First-principles data

Q: What does PET-OMAD-S (machine-learned potential) give for monoclinic TiMoAl₄ (No. 12)?
A: The V/N is 15.1 Å^3/atom.

Task: estimate the PBE+D4 result for WZ indium phosphide.
Answer: V/N 25.6 Å^3/atom
Measurements on InP (F-43m) find a volume of 25.27 Å³/atom (diffraction).

Task: estimate the r²SCAN result for InGaAl2N4 (I-4).
Answer: V/N 11.8 Å^3/atom

Task: estimate the SevenNet-l3i5 (machine-learned potential) result for post-perovskite calcium iridate.
Answer: V/N 11.7 Å^3/atom
When CaIrO3 (Cmcm) is measured, the volume is 11.31 Å³/atom (205 K, diffraction).

Task: estimate the GGA-PBEsol result for CsCl-type RbBr (Pm-3m).
Answer: V/N 33.8 Å^3/atom
Experimentally, RbBr (Fm-3m) has a volume of 40.65 Å³/atom (diffraction).

Q: What does GGA-PBEsol give for ZrSnO4 (Cmmm)?
A: The V/N is 12.5 Å^3/atom.

Task: estimate the PET-OMat-S+D3(BJ) (machine-learned potential) result for monoclinic ordered Hf₀.₅Zr₀.₅Sn₂S₄Se₂ (No. 8).
Answer: V/N 23.2 Å^3/atom

Q: What does GGA-PBEsol give for white tin (tin)?
A: The V/N is 26.8 Å^3/atom.
As measured, it has a volume of 27.06 Å³/atom (298 K, diffraction).

Q: What does EAM (force field) give for cubic PdPtCu₆ (No. 225)?
A: The V/N is 12.1 Å^3/atom.

Task: estimate the GGA-PBEsol result for bct indium.
Answer: V/N 25.4 Å^3/atom
Measurements on it find a volume of 26.14 Å³/atom (diffraction).

Q: What does GGA-PBE give for tetragonal BaNi₂P₂ (No. 139)?
A: The V/N is 18.7 Å^3/atom.

Q: What does GGA-PBE give for monoclinic PtNi₃ (No. 12)?
A: The V/N is 12.2 Å^3/atom.